Simulation summary

formula; space group; system; method; remark; result; experiment
Ag2F; P-3m1; (10-10) surface, 5.0 Å film; LDA; -; "average nearest-neighbor distance ⟨dNN⟩ 2.323 Å; vertical distance between the film's topmost and bottommost nuclei 4.142 Å; closest atom–atom distance 2.316 Å"; -
MoSeTe; R3m; -; PBE+D3(BJ); -; calculated Eg^dir 1.392 eV; -
hafnium niobium aluminum carbide (HfNb3Al2C2); P3m1; Ga(Al) defect (next to 6 Al, 3 Hf and 3 Nb), 25% Ga; PBE; -; "length of lattice vector a 3.154 Å; length of lattice vector c 13.99 Å; doped-site bond distance d_avg, averaged over the 12 nearest neighbours 3.022 Å; per-atom volume change ΔV/V0 -0.233 %"; -
PbSi3C4; P3m1; Fe(Si) defect (site 3 of 3), 1 in 12; PBE0; doubtful: the moment doesn't fit the electron count, so bands are partly filled on this k-mesh; "calculated energy of the lowest unoccupied state relative to the highest occupied state 0.000 eV; net spin magnetisation per cell 2.5 μ_B; max. atomic spin moment ms 2.367 μ_B"; -
NaLi3S2; Fd-3m; neutral O interstitial, 24-atom cell, from the pure elements; SevenNet-0 (machine-learned potential); -; defect formation energy 0.1 eV; -
barium palladium oxide (Ba2PdO3); Immm; (100) facet, 5.8 Å film; PBE; -; calculated Eg 0.0 eV; -
intermetallic Li5Bi; R32; neutral V(Li) defect (next to 3 Bi and 9 Li), 24-atom cell, Bi-rich; SevenNet-0 (machine-learned potential); -; defect formation energy 0.1 eV; -
intermetallic NbRu2Al; Fm-3m; (110) facet, 6.5 Å film; r2SCAN+rVV10; -; density of states within about 0.2 eV of the Fermi energy 0.677 states/eV per atom; -
lithium tantalum niobium oxide (Li2TaNbO6); R3; neutral V(Nb) defect, 40-atom cell; HSE06+D3(BJ)-ATM; -; "calculated largest gap near EF 2.492 eV; calculated energy of the lowest unoccupied state relative to the highest occupied state 0.000 eV; net spin magnetisation per cell 5 μ_B; max. atomic spin moment ms 0.944 μ_B"; -
iron(III) oxychloride; Pmmn; -; rev-vdW-DF2; not the ground state; "length of lattice vector a 3.256 Å; lattice parameter b 3.726 Å; length of lattice vector c 7.765 Å; crystallographic density Dx 3.782 g/cm^3; average nearest-neighbor distance ⟨dNN⟩ 2.046 Å; avg. interlayer spacing 7.766 Å"; a = 3.79 Å (on the paper's own axes), density 3.606 g/cm³ (single crystal, X-ray density)
baddeleyite titanium(IV) oxide; -; (010) facet, 9.7 Å film; RPBE; doubtful: it includes the strain energy of another functional's geometry; surface energy per unit area 1.9 J/m2; TiO2 (rutile, P42/mnm): mean surface energy 2.2 J/m² (anhydrous surface)
NaAgSc2TeSe3; Pmmm; -; r2SCAN; -; avg. distance from Se to its 6 NNs 2.833 Å; -
ordered ZnS0.5Se0.5; P3m1; neutral V(S) defect (site 1 of 3), 48-atom cell, from the pure elements; LDA; doubtful: it includes the strain energy of another functional's geometry; defect formation energy 5.0 eV; -
intermetallic LuYOsAg; F-43m; (110) facet, 9.7 Å film; PET-MAD-S 1.6 (machine-learned potential); -; surface energy per unit area 1.4 J/m2; -
TiSSe; -; Te(S) defect in a sheet, 1 in 12; PBE; -; calculated energy of the lowest unoccupied state relative to the highest occupied state 0.000 eV; -
In2GaAl2N5; R3m; -; PBE; -; "length of lattice vector a 3.307 Å; length of lattice vector c 41.03 Å"; -
chromium monosilicide; P63/mmc; (11-20) facet, 6.2 Å film; SevenNet-0 (machine-learned potential); -; surface energy per unit area 0.3 J/m2; -
OsRu3B8; Amm2; Fe substituting for Ru (site 2 of 2), 1 in 9; r2SCAN; -; density of states within about 0.4 eV of the Fermi energy 0.220 states/eV per atom; -
perovskite magnesium metagermanate; Pnma; (001) facet, 5.0 Å film; HSE06@PBE; -; calculated Eg^dir 4.064 eV; bulk MgGeO3 (Pbca): optical gap 5.68 eV (polycrystal, 295 K, diffuse reflectance)
TiTaNbC3; Cm; neutral Nb vacancy, under +0.75% of biaxial strain in the (10-10) plane, 24-atom cell; r2SCAN; -; density of states within about 0.4 eV of the Fermi energy 0.218 states/eV per atom; -
pseudocubic cadmium indium selenide; -; neutral In(Cd) defect, 28-atom cell; r2SCAN; -; "mean outward relaxation of the nearest neighbours around the defect -0.032 Å; largest host-atom relaxation distance 0.041 Å"; -
In2AlNP2; P3m1; neutral P(N) defect, 24-atom cell; r2SCAN+D3(BJ); -; calculated energy of the lowest unoccupied state relative to the highest occupied state 0.000 eV; -
indium gallium sulfide (InGaS3); R32; -; PET-MAD-S 1.6 (machine-learned potential); -; V/N 20 Å3/atom; -
potassium scandium oxide (KScO2); R-3m; (11-20) facet, 4.8 Å film; SevenNet-l3i5 (machine-learned potential); -; surface energy per unit area 1.1 J/m2; -